Measurements on Pb2VO2(SeO3)2Cl (P21) find a = 8.333, b = 5.317, c = 10.71 Å (single crystal, 293 K, single-crystal X-ray diffraction, on the paper's own axes). Pb2VO2(SeO3)2Cl in P21 was studied in r2SCAN+D4, where its unit-cell parameter a equals 8.327 Å, its cell parameter along the b axis equals 5.285 Å, its c-axis lattice parameter equals 10.704 Å and its lattice angle β equals 111.67 deg.